DFT results

With HSE, we obtain for monoclinic ScPO4 (scandium phosphate) [P2_1/c] (on the lattice of ScSbO4) a computed energy gap of 3.81 eV. As measured, unstrained ScPO4 (I41/amd) has an optical gap of 7.5 eV (powder, exciton peak in VUV luminescence excitation spectrum).
With r²SCAN, we obtain for trigonal YScAlN3 [P3m1] (-0.8% uniaxial strain along [1-100]) a softest optical mode frequency at q = 0 (negative if unstable) of 145.2 cm⁻¹, a lattice thermal conductivity (κxx + κyy + κzz)/3 at 300 K of 7.008 W/(m·K), an in-plane (⊥ c) lattice thermal conductivity at 300 K of 7.093 W/(m·K), a c-axis component of the lattice thermal conductivity tensor at 300 K of 6.837 W/(m·K) and a mean phonon thermal conductivity κph at 300 K, excluding phonon-isotope scattering of 7.008 W/(m·K).
With optB88-vdW, we obtain for cubic CoGe2 (cobalt digermanide) [Fm-3m] a softest optical mode frequency at q = 0 (negative if unstable) of 165.8 cm⁻¹.
With SevenNet-l3i5 (machine-learned potential), we obtain for cubic CdPdNiIn [F-43m] a volume per atom of 16.8 Å³ per atom.
With vdW-DF3-opt1, we obtain for CsTaOBrCl3 [P1] a volume per atom of 26.3 Å³ per atom.
Calculations on tetragonal CsLiSe [P4_2/mmc] with r²SCAN yield a volume per atom of 39.3 Å³ per atom.
Calculations on GeSi5 [P3m1] (-1.5% biaxial strain in the (0001) plane) with r²SCAN yield an E_strain of 6.758 meV atom⁻¹ and an average of the two in-plane principal stresses (tension taken as positive) of -3.572 GPa.
With GGA-PBEsol, we obtain for rhombohedral SrPb3S4 [R-3m] (+1% uniaxial strain along [1-100]) an E_strain of 0.517 meV atom⁻¹ and an applied uniaxial stress (σ > 0 for tension) of 0.640 GPa.
With HSE06+D3, we obtain for tetragonal CO2 (carbon dioxide) [P4_2/mnm] (at 4 GPa) a computed energy gap of 8.51 eV.
With WC, we obtain for rhombohedral LiFeZr2O6 [R3] a maximum local spin moment of 3.788 μB.
Calculations on monoclinic LuWO4 [P2/c] (at 10 GPa) with AM05 yield a D(E) averaged from about 0.4 eV below to about 0.4 eV above EF of 0.450 states/eV per atom.
Calculations on tetragonal Rb2AsOF5 [I4mm] (+1% biaxial strain in the (110) plane) with vdW-DF2 yield a computed lowest direct bandgap of 2.373 eV.
With GGA-PBEsol, we obtain for hexagonal Ta4C2SiGe [P-6m2] a compression modulus of 231 GPa.
With MACE-MPA-0+D3(BJ) (machine-learned potential), we obtain for monoclinic MgCd2Zn3Se6 [Cm] a compression modulus of 53 GPa.
Calculations on tetragonal RhCu4Al5 [P4/m] with LAK yield a D(E) averaged from about 0.2 eV below to about 0.2 eV above EF of 0.226 states/eV per atom.
Calculations on rhombohedral Zn5S4Se [R3m] with HSE yield a ρ_calc of 4.310 g/cm^3, an average nearest-neighbor distance ⟨dNN⟩ of 2.358 Å, a lattice constant a of 3.875 Å, a lattice parameter c of 47.48 Å and a mean distance between the zinc site and the 4 closest atoms of 2.374 Å.